At the r2SCAN level, tetragonal HfAlC2 (space group P4/mmm, tetragonal) (+1.2% uniaxial strain along [001]) shows a volume per atom of 11.5 A^3/atom.
At the HSE06 level, monoclinic MgRuO4 (space group P2/c, monoclinic) shows a volume per atom of 10.6 A^3/atom.
At the PBEsol level, orthorhombic PdMn3B2 (space group Fmm2, orthorhombic) shows a volume per atom of 9.5 A^3/atom.
At the vdW-DF3-opt1 level, tetragonal Ti3Mo2 (space group I4/mmm, tetragonal) shows a volume per atom of 15.8 A^3/atom.
According to PBEsol, zinc blende magnesium telluride (+2% uniaxial strain along [001]) has a volume per atom of 33.5 A^3/atom. In the lab, unstrained MgTe (P63mc) shows a volume of 33.00 Å³/atom (diffraction).
At the WC level, orthorhombic ruthenium diselenide (space group Pnnm, orthorhombic) shows a volume per atom of 18.1 A^3/atom. Measurements on RuSe2 (Pa-3) find a volume of 17.42 Å³/atom (diffraction).
According to PET-OMat-S (machine-learned potential), CsNa2SbSeS3 (space group Cm) has a volume per atom of 32.0 A^3/atom.
At the r2SCAN level, rhombohedral MnFe2Pt (space group R-3m, rhombohedral) (remark: not the ground state) shows a volume per atom of 13.7 A^3/atom.